- KNaTl2O2(010) surface (space group Cm), 7.1 Å thick film: HISS computed minimum direct energy gap 2.401 eV
- Ca3SnSe4 (space group P4/mmm), (110) surface, 14.7 Å film: HSE03 computed minimum direct energy gap 1.003 eV
- MgCdS2(010) surface (space group Pmc21), 7.0 Å thick film: BEEF-vdW computed minimum direct energy gap 2.508 eV
- CuInTe2(100) surface (space group Pmn21), 6.6 Å thick film: DFT (PBEsol) computed minimum direct energy gap 0.353 eV [measured: bulk CuInTe2 (I-42d): band gap = 1.06 eV]
- Zr3S3Se2Te (space group Cm), sheet, 1 layer: TASK computed minimum direct energy gap 0.776 eV
- Zn2STe(11-20) surface (space group R3m), 4.0 Å thick film: SCAN computed minimum direct energy gap 3.044 eV
- ZrO2, (110)-oriented film, thickness ≈ 7 Å, Se substituted for the outermost O: hybrid DFT (HSE06) computed minimum direct energy gap 0.617 eV
- AgCuAl2Te4(100) surface (space group I-42m), 6.1 Å thick film: HSEsol computed minimum direct energy gap 1.441 eV
- Cs4KAu5(110) surface (space group P4/mmm), 8.8 Å thick film: WC computed minimum direct energy gap 1.048 eV
- Ge3SeTe2(11-20) surface (space group P3m1), 10.2 Å thick film: BEEF-vdW computed minimum direct energy gap 0.952 eV
- K2HSBr(010) surface (space group P21/m), 9.6 Å thick film: HSE12s computed minimum direct energy gap 4.097 eV
- LuTlPo2 (space group R-3m), (11-20) surface, 6.6 Å film: hybrid DFT (HSE06) computed minimum direct energy gap 1.153 eV